Zr2TiVSi4 [Pmm2] (at 9 GPa) was studied in r²SCAN, where its unit cell dimension a equals 3.579 Å, its b-axis length equals 7.266 Å, its c lattice constant equals 4.704 Å, its crystal density equals 5.343 g cm⁻³, its mean nearest-neighbour (NN) spacing equals 2.533 Å and its minimum first-shell distance around V equals 2.464 Å.
YGaO3 [C2/m, #12] was studied in MACE-MPA-0 (machine-learned potential) (remark: without LO-TO splitting), where its maximum zone-center phonon frequency (no LO-TO splitting) equals 673 cm^-1.
Within GGA-PBE, zinc-blende hafnium carbide (uniaxial strain ∥ [001]: +3%, transverse dimensions constant) (remark: doubtful) is found to have a m_e* of 0.49 mₑ.
Within r²SCAN+rVV10, K2AuInI6 [P4/mmm, #123] (at a pressure of 6 GPa) is found to have a computed electronic band gap of 0.0 eV.
hcp palladium was studied in GGA-PBEsol, where its crystal density equals 12.10 g cm⁻³, its mean nearest-neighbour (NN) spacing equals 2.718 Å, its unit cell dimension a equals 2.718 Å, its c lattice constant equals 4.563 Å and its mean Pd-site bond distance (CN = 12) equals 2.744 Å. In the lab, Pd (Fm-3m) shows a density of 12.02 g/cm³ (wrought metal).
Within r²SCAN, trivanadium tetrasulfide [P63/m, #176] (uniaxial [11-20] strain of -0.8%) is found to have a volume of 16 Å^3/atom. Experiment gives unstrained V3S4 (P63/m) a volume of 16.91 Å³/atom (170 K, diffraction).
Within GGA-PBE, copper aluminum oxide [R3m, #160] is found to have a formation energy of -1.6 eV/atom.
Sr2NbPbO6 [P4/mmm, #123] was studied in GGA-PBE, where its density of states at the Fermi level equals 0.087 states/eV per atom.
Within DFT-LDA, Mo2S3Te [P3m1, #156] (remark: doubtful: it includes the strain energy of another functional's geometry) is found to have a formation energy of -0.8 eV/atom.
α-aluminum fluoride (+3% biaxial strain parallel to (0001), zero out-of-plane strain) was studied in GGA-PBE, where its energy relative to the unstrained structure equals 4.211 meV per atom and its avg. in-plane stress (+ = tension) equals 1.805 GPa.
Within PW91, PtNi3Cu2Al4 [P3m1, #156] (+1% biaxial strain parallel to (10-10), zero out-of-plane strain) is found to have a N(E) within ~0.2 eV of E_F of 0.532 states/eV per atom, an energy relative to the unstrained structure of 2.868 meV per atom and an avg. in-plane stress (+ = tension) of 3.015 GPa.
MgZnO2 [P3m1, #156] (+3% biaxial strain parallel to (0001), zero out-of-plane strain) was studied in GGA-PBEsol, where its low-frequency dielectric constant equals 9.
Within SevenNet-0 (machine-learned potential), Zr4TiC2N3 [I4/mmm] (remark: without LO-TO splitting) is found to have a maximum zone-center phonon frequency (no LO-TO splitting) of 591 cm^-1.
Within GGA-PBE, Hf2ZrTi2N5 [Cm, #8] (biaxial ε_∥ = -2.4%, (010) plane) is found to have a N(E) within ~0.2 eV of E_F of 0.385 states/eV per atom and an avg. in-plane stress (+ = tension) of -16.62 GPa.
Within MACE-MPA-0 (machine-learned potential), W2MoSi6 [C222, #21] is found to have a bulk modulus B of 303 GPa.
indium monoselenide [R3m, #160] was studied in DFT-LDA, where its volume equals 28 Å^3/atom.
PbSnO2 [R3m, #160] (biaxial ε_∥ = -1.5%, (0001) plane) was studied in GGA-PBE, where its energy relative to the unstrained structure equals 2.817 meV per atom and its avg. in-plane stress (+ = tension) equals -1.562 GPa.
A two-dimensional crystal of Ge2SSe (uniaxial strain of +2% in the sheet plane, transverse to the shortest primitive vector) was studied in GGA-PBE (remark: without LO-TO splitting), where its maximum zone-center phonon frequency (no LO-TO splitting) equals 299 cm^-1.
Within GGA-PBEsol, low cristobalite (silica) (applied [110]–[001] shear of +0.75%) is found to have a lowest optical-branch frequency at the BZ center (negative for an imaginary mode) of 33.11 cm^-1.
FeB2SnO6 [P-1, #2] was studied in PBE+U, where its volume equals 10 Å^3/atom.
Co3Si [P63/mmc, #194] (FM spin arrangement) was studied in GGA-PBEsol, where its N(E) within ~0.2 eV of E_F equals 1.421 states/eV per atom, its spin polarization near the Fermi level equals -60.16 % and its max. atomic spin moment m_s equals 1.017 Bohr magnetons.
Ge3Sn3N8 [P-6, #174] was studied in PET-OMat-S (machine-learned potential), where its lowest optical-branch frequency at the BZ center (negative for an imaginary mode) equals -147.2 cm^-1.
Within HSE06@PBE, C [Fd-3m] (at 12 GPa) is found to have a computed smallest direct gap of 7.007 eV. In the lab, C (diamond, Fd-3m) at ambient pressure shows a smallest direct gap of 7.4 eV (single crystal, 300 K, type IIa, optical).
Within HSE06@PBE, HInO2 [Pmn21, #31] is found to have a computed smallest direct gap of 3.578 eV. When it is measured, the optical gap is 3.7 eV (at an unstated temperature, by diffuse reflectance, on a powder).